Computed values

Q: What does r2SCAN give for Cs2SrMg2S4 (cesium strontium magnesium sulfide) [C2/m, #12] (remark: doubtful)?
A: The hole mass (harmonic mean over directions) is 1.135 m_e.

Task: estimate the EAM (force field) result for Ta2PtCu3 [R-3m].
Answer: volume 14 Å³ per atom

Q: What does r2SCAN+D3(BJ) give for N4SiSnZn2 [I-4, #82] ((001)-plane biaxial strain: -1%)?
A: The computed band gap is 1.9 eV.

Q: What does M08-HX give for Al3As3GaSb [R3m, #160] (-3.6% uniaxial deformation along [1-100], cell otherwise fixed)?
A: The computed band gap is 2.6 eV.

Task: estimate the r2SCAN result for BeMgZn2S4 (beryllium magnesium zinc sulfide) [P-42m, #111] ((100)-plane biaxial strain: -1.5%).
Answer: volume 19 Å³ per atom

Q: What does PET-OMat-S (machine-learned potential) give for Y2Pt2Au [Immm] (remark: without LO-TO splitting)?
A: The top optical phonon is 184 cm⁻¹.

Task: estimate the r2SCAN result for InAl3P4 (indium aluminum phosphide) [P-4m2, #115] (remark: without LO-TO splitting).
Answer: top optical phonon 462 cm⁻¹

Q: What does PBEsol give for the Pt-Fe compound PtFe3 [R-3m, #166]?
A: The density of states within about 0.2 eV of the Fermi level is 0.927 states/eV per atom, the mean Fermi velocity is 3.022 10⁵ m/s, the spin polarisation near the Fermi level is -50.90 % and the largest spin moment on one atom is 2.766 μB.
Experiment gives PtFe3 (Pm-3m) an ordered moment of 2.7 μB (for Fe).